Calculations on PaPt3B2 (Cmmm) with r2SCAN yield a formation energy of -0.4 eV per atom.
Calculations on Mn2IrPtAlSi (P21/m) with r2SCAN yield a magnetic moment of 1.3 μB/atom.
Calculations on VMo2N4 (Pnnm) (double counting: following, bands: r2scan, kelvin: 600) with r2SCAN+DMFT at 600 K, paramagnetic yield an energy gap from paramagnetic DMFT of 0.0 eV and a largest single-axis instantaneous local moment from dynamical mean-field theory of 1.66 μB.
Calculations on MgSiO3 (P63/mmc) with r2SCAN yield a calculated minimum direct band gap of 4.64 eV. When MgSiO3 (enstatite, Pbca) is measured, the band gap is 8.8 eV (300 K, normal-incidence specular reflectance).
With r2SCAN+U, we obtain for ZnMo2O4 (Fd-3m) a volume of 12 Å3/atom.
With r2SCAN+rVV10, we obtain for LaRuF7 (P21/c) a magnetic moment of 0.0 μB/atom.
With r2SCAN+U, we obtain for MgMn2MoO6 (Ibca) a volumetric mass density of 4.90 g cm⁻³ and an energy above the convex hull of competing phases of 38 meV per atom.
With r2SCAN+U, we obtain for γ-Fe2SiO4 a volume of 10 Å3/atom. Measurements on it find a volume of 9.98 Å³/atom (293 K, diffraction).
With r2SCAN, we obtain for W3Be4B4 (Immm) a volumetric mass density of 10.73 g cm⁻³, an energy above the convex hull of competing phases of 87 meV per atom, a cohesive energy of 6.02 eV per atom and a total DOS at the Fermi energy of 0.13 per eV per atom.
Calculations on SrRuO3(O2) (P21/m) with r2SCAN yield a volumetric mass density of 4.94 g cm⁻³, an energy above the convex hull of competing phases of 148 meV per atom and a cohesive energy of 4.59 eV per atom.
With r2SCAN, we obtain for HgCl (I4/mmm) a volumetric mass density of 6.94 g cm⁻³ and a cohesive energy of 1.59 eV per atom. As measured, HgCl (I4/mmm) has a density of 7.15 g/cm³ (298 K) and a cohesive energy of 631.21 kJ/mol for Hg2Cl2 (298 K).
Calculations on Mn5Al2Si3 (Pmmm) with r2SCAN yield a volume of 13 Å3/atom.